Y₄In₃GaSe₂ (Pm, no. 6), +2.4% uniaxial strain along [010] by PET-OMat-S (machine-learned potential) (remark: without LO-TO splitting) → top optical phonon 212 cm⁻¹
Pd5AuCu2 (I4/mmm) by DFT-PBEsol → bulk modulus 191 GPa
α-Ga₂O₃ (R3̄c, no. 167) by DFT-r2SCAN → lattice constant a 4.998 Å, lattice constant c 13.47 Å, density 6.407 g/cm³, mean distance to the nearest neighbour 1.932 Å, shortest distance from Ga to its first shell of neighbours 1.932 Å, longest distance from Ga to its first shell of neighbours 2.075 Å [lab value: a = 4.982, c = 13.439 Å (corundum), density = 6.48 g/cm³ (α, 293 K)]
MgSc₃O (Pm3̄m, no. 221) by DFT-r2SCAN → energy of formation -1.35 eV per atom
zincblende BP (F4̄3m, no. 216) by DFT-HSE06 → theoretical band gap 2.10 eV [lab value: band gap = 2.0 eV (300 K)]
CaSn2S3 (I4/mmm) by DFT-r2SCAN → energy of formation -1.07 eV per atom
ZrMoNi₂Ge₄ (P4mm, no. 99) by MACE-MPA-0 (machine-learned potential) → lowest optical phonon at the zone centre (negative if imaginary) 99.08 cm⁻¹
KTlI₂ (R3m, no. 160) by DFT-r2SCAN → lowest optical phonon at the zone centre (negative if imaginary) 39.85 cm⁻¹, mean electronic relative permittivity 3.665, long-wavelength refractive index (mean over directions) 1.914, birefringence (extraordinary less ordinary index) -0.006